DFT results

## NiMn (Pmmn)
DFT-r2SCAN results
volume: 10.4 Å³/atom
lab value: NiMn (P4/mmm): volume = 11.89 Å³/atom (diffraction)

## TiZr₂Se₃Te₃ (P3m1)
r2SCAN+rVV10 results
energy of formation: -1.24 eV/atom

## ZnScRbBr₃Cl₃ (P1)
DFT-PBEsol results
remark: doubtful
mean electron mass: 1.34 m_e

## Cs4ZnAs2 (R-3m)
DFT-r2SCAN results
volume: 45.9 Å³/atom